zinc-blende InP (F-43m), (110) surface by band alignment in G0W0 (on r²SCAN's bands) => ionisation energy by G0W0 5.98 eV, electron affinity by G0W0 at the most stable face 4.54 eV; vs measured: ionisation energy 5.85 eV ((110) face, photoemission), electron affinity 4.4 eV ((110) face, derived from the photoelectric threshold)
Bi2SF4 (Cmcm), (010) surface by band alignment in G0W0 (on r²SCAN's bands) (remark: the crystal distorts in a learned potential) => ionisation energy by G0W0 8.48 eV, electron affinity by G0W0 at the most stable face 5.32 eV
monoclinic Ta2Mo2O11(100) (C2/m, monoclinic) by band alignment in G0W0 (on r²SCAN's bands) => ionisation energy by G0W0 9.20 eV, electron affinity by G0W0 at the most stable face 6.16 eV
Ba3TeS2 (P-3m1), (01-12) surface by band alignment in G0W0 (on r²SCAN's bands) => ionisation energy by G0W0 5.17 eV, electron affinity by G0W0 at the most stable face 2.15 eV
monoclinic Li4Zn2GaSbSe2S6(111) (C2, monoclinic) by G0W0 from r²SCAN, with the vacuum from r²SCAN (remark: from the mean of two faces 0.8 eV apart; about 0.8 eV more on a face of like energy) => ionisation energy by G0W0 6.90 eV, electron affinity by G0W0 4.11 eV
orthorhombic MgZnO2(010) (Pmc2_1, orthorhombic) by band alignment in G0W0 (on r²SCAN's bands) => ionisation energy by G0W0 8.32 eV, electron affinity by G0W0 at the most stable face 3.58 eV
trigonal In4Ga8O15(AsO4)2(0001) (P321, trigonal) by band alignment in G0W0 (on r²SCAN's bands) => ionisation energy by G0W0 11.09 eV, electron affinity by G0W0 at the most stable face 7.60 eV
monoclinic Hg(HF2)F·H2O(001) (P2_1/m, monoclinic) by band alignment in G0W0 (on r²SCAN's bands) => ionisation energy by G0W0 11.08 eV, electron affinity by G0W0 at the most stable face 5.47 eV
orthorhombic InGa2AlO6(010) (Pna2_1, orthorhombic) by band alignment in G0W0 (on r²SCAN's bands) => ionisation energy by G0W0 9.77 eV, electron affinity by G0W0 at the most stable face 4.83 eV
BiVWO7 (P-1), (001) surface by band alignment in G0W0 (on r²SCAN's bands) => ionisation energy by G0W0 10.17 eV, electron affinity by G0W0 at the most stable face 6.90 eV
PbGaF7 (P21/c), (110) surface by band alignment in G0W0 (on r²SCAN's bands) => ionisation energy by G0W0 13.37 eV, electron affinity by G0W0 at the most stable face 8.57 eV
monoclinic Bi2Sc3SbO12(11-3) (P2/c, monoclinic) by band alignment in G0W0 (on r²SCAN's bands) (remark: about 0.6 eV less on a face of like energy) => ionisation energy by G0W0 8.86 eV, electron affinity by G0W0 at the most stable face 5.67 eV
orthorhombic Al4Sb2Te3(110) (Imm2, orthorhombic) by band alignment in G0W0 (on r²SCAN's bands) => ionisation energy by G0W0 5.93 eV, electron affinity by G0W0 at the most stable face 3.89 eV
tetragonal Mg2SnSiP4(110) (I-4, tetragonal) by band alignment in G0W0 (on r²SCAN's bands) => ionisation energy by G0W0 6.41 eV, electron affinity by G0W0 at the most stable face 3.86 eV
defect chalcopyrite ZnIn2Te4(100) by band alignment in G0W0 (on r²SCAN's bands) => ionisation energy by G0W0 6.56 eV, electron affinity by G0W0 at the most stable face 4.63 eV
monoclinic HgBeO2(001) (P2_1, monoclinic) by band alignment in G0W0 (on r²SCAN's bands) => ionisation energy by G0W0 7.93 eV, electron affinity by G0W0 at the most stable face 5.28 eV
GeSi11C12 (P3m1), (11-20) surface by band alignment in G0W0 (on r²SCAN's bands) => ionisation energy by G0W0 7.09 eV, electron affinity by G0W0 4.48 eV, margin for making hydrogen at pH 7 by G0W0 -0.45 eV, margin for making oxygen at pH 7 by G0W0 1.83 eV, limiting margin for splitting neutral water by G0W0 at the most stable face -0.45 eV
trigonal Sr2NdN2Cl(01-12) (P-3m1, trigonal) by band alignment in G0W0 (on r²SCAN's bands) (remark: 4f levels left out) => ionisation energy by G0W0 3.72 eV, electron affinity by G0W0 at the most stable face 1.48 eV
cubic RaTe(110) (Pm-3m, cubic) by band alignment in G0W0 (on r²SCAN's bands) (remark: about 0.4 eV less on a face of like energy) => ionisation energy by G0W0 4.89 eV, electron affinity by G0W0 at the most stable face 2.55 eV
CsKSe2 (Pmmn), (011) surface by band alignment in G0W0 (on r²SCAN's bands) (remark: about 0.4 eV more on a face of like energy) => ionisation energy by G0W0 5.01 eV, electron affinity by G0W0 at the most stable face 1.52 eV
orthorhombic BaAlON(001) (Cmce, orthorhombic) by band alignment in G0W0 (on r²SCAN's bands) => ionisation energy by G0W0 4.57 eV, electron affinity by G0W0 0.97 eV
tetragonal TlHo2(AsO4)3(001) (I4_1/a, tetragonal) by band alignment in G0W0 (on r²SCAN's bands) (remark: 4f levels left out) => ionisation energy by G0W0 9.43 eV, electron affinity by G0W0 at the most stable face 5.38 eV
orthorhombic TlYZnS3(010) (Cmcm, orthorhombic) by band alignment in G0W0 (on r²SCAN's bands) => ionisation energy by G0W0 5.69 eV, electron affinity by G0W0 1.97 eV
Ba3As2S6 (R3c), (11-20) surface, against: CdTe by band alignment in G0W0 (on r²SCAN's bands) => ionisation energy by G0W0 5.84 eV, electron affinity by G0W0 2.36 eV, barrier for electrons from CdTe by G0W0 at the most stable face 2.12 eV, barrier for holes from CdTe by G0W0 at the most stable face -0.44 eV, limiting barrier from CdTe by G0W0 -0.44 eV